Calculated properties

According to DFT-PBEsol, CuAg5 (space group #65) (ε_biax = -3% in the (001) plane) has a volume of 15.5 A^3/atom.

According to DFT-PBEsol, Fe2Ni (space group #164) has a volume of 10.9 A^3/atom.

According to DFT-HSE06, AlB3N4 (space group #38) has a volume of 7.2 A^3/atom.

At the GFN1-xTB (tight binding) level, Ga6NP4As (space group #156) shows a volume of 21.2 A^3/atom.

Experiment gives Mo6Co7 (R-3m) a volume of 12.90 Å³/atom (diffraction). At the r2SCAN+rVV10 level, Mo6Co7 (space group R-3m) shows a volume of 12.7 A^3/atom.

At the DFT-r2SCAN level, ZrTi2PdNi3P4 (space group Pm) (-1.5% biaxial strain in the (001) plane) shows a volume of 13.9 A^3/atom.

According to DFT-r2SCAN, Pb7Bi2 (space group #162) has a volume of 31.4 A^3/atom.

At the MS-B86bl level, BaAg2SnSe3Te (space group P1) shows a volume of 31.3 A^3/atom.

At the DFT-PBEsol level, VCo3B2 (space group #191) shows a volume of 9.2 A^3/atom.

At the MS-B86bl level, In2AlSe4 (space group I-4) shows a volume of 30.7 A^3/atom.

According to DFT-r2SCAN, Mg2Cd3S3Se2 (space group #44) has a volume of 25.6 A^3/atom.

According to SG4, NbPtCu4 (space group #216) has a volume of 12.7 A^3/atom.

According to PET-OMAD-S (machine-learned potential), Nb2Pt3 (space group I4/mmm) has a volume of 15.7 A^3/atom.

According to DFT-PBEsol, Ba4GaTaO8 (space group Cmmm) has a volume of 15.4 A^3/atom.

According to PET-OMat-S (machine-learned potential), Pb4PtS2Se3 (space group #160) has a volume of 25.8 A^3/atom.

Measurements on unstrained BN (P63/mmc) find a volume of 9.04 Å³/atom (diffraction). According to rev-vdW-DF2, h-boron nitride (space group #194) (+1.5% uniaxial deformation along [1-100]) has a volume of 9.0 A^3/atom.

According to DFT-r2SCAN, ScPt2Hg (space group #123) has a volume of 17.4 A^3/atom.

According to DFT-PBEsol, Sn4SSeTe2 (space group Cmmm) has a volume of 28.1 A^3/atom.

According to DFT-r2SCAN, Ti3C (space group #63) has a volume of 13.4 A^3/atom.

According to MACE-MPA-0 (machine-learned potential), LaScOS2 (space group #129) has a volume of 20.5 A^3/atom.

At the PET-OMat-S (machine-learned potential) level, orthorhombic magnesium silicon nitride (space group #33) (+0.8% uniaxial deformation along [001]) shows a volume of 10.9 A^3/atom.

At the DFT-r2SCAN level, In3Al2Sb3As2 (space group #8) shows a volume of 29.8 A^3/atom.

At the DFT-r2SCAN level, Cd5SSeTe3 (space group #160) (R3m ordering, 7% unlike pairs) shows a volume of 31.9 A^3/atom.

At the TM level, KH2OCl (space group Pmma) shows a volume of 18.2 A^3/atom.

At the r2SCAN+D4 level, Ga6TeSe2S3 (space group #156) shows a volume of 24.0 A^3/atom.

At the MACE-MPA-0 (machine-learned potential) level, MgMnPt2N (space group P4/mmm) (remark: not the ground state) shows a volume of 13.9 A^3/atom.

Experiment gives MnF3 (C2/c) a volume of 12.55 Å³/atom (diffraction). According to DFT-PBEsol, MnF3 (manganese(III) fluoride) (space group #221) has a volume of 13.9 A^3/atom.

According to PET-MAD-S 1.6 (machine-learned potential), Sc6PAs5 (space group #12) has a volume of 20.3 A^3/atom.

At the PET-OMat-S (machine-learned potential) level, Ti4CoAg3 (space group P4/mmm) shows a volume of 16.2 A^3/atom.

Experimentally, unstrained ZnAl2Se4 (I-4) has a volume of 23.58 Å³/atom (diffraction). At the rev-vdW-DF2 level, ZnAl2Se4 (zinc aluminum selenide) (space group #166) (ε_biax = +1% in the (0001) plane) shows a volume of 24.1 A^3/atom.

At the PET-MAD-S 1.6 (machine-learned potential) level, PtMoO4 (space group #18) shows a volume of 11.1 A^3/atom.

At the DFT-PBEsol level, Np2Rh2Sn (space group #127) shows a volume of 19.8 A^3/atom.